First-principles data

Calculations on MnCoP4 (space group P2/m) with PBEsol yield a net moment of 0.10 μB per atom.
Calculations on monoclinic YNbO4 (yttrium orthoniobate) (space group P2/c, monoclinic) with PBEsol yield a theoretical band gap of 3.38 eV. When YNbO4 (C2/c) is measured, the band gap is 4.1 eV (powder, absorption edge and luminescence excitation).
Calculations on TiSnSe4 (space group I-4) (1 + 1 superlattice) with PW91 yield an energy of formation of -0.59 eV per atom.
Calculations on tetragonal AlCo2W (space group P4/mmm, tetragonal) with PET-OMat-S (machine-learned potential) yield a volume of 12.7 Å³ per atom.
Calculations on orthorhombic W2FeMnSi4 (space group Pmc2_1, orthorhombic) (periodic 2/2 multilayer) with PBE yield a net moment of 0.26 μB per atom.
With PBEsol+D3(BJ), we obtain for an atomically thin sheet of Sb2SeTe2 (two monolayers stacked with a 180° twist, tellurium above selenium) (remark: doubtful) an ionization potential of 5.21 eV.
With rev-vdW-DF2, we obtain for an atomically thin sheet of GeBiSbSe4 (bilayer, 0° twist, Se over deeper-lying Se) a theoretical band gap of 0.00 eV.
Calculations on rhombohedral W6MoTa (space group R-3m, rhombohedral) (periodic 1/1 multilayer) with r2SCAN yield a density of states within about 0.4 eV of the Fermi level of 0.403 states/eV per atom.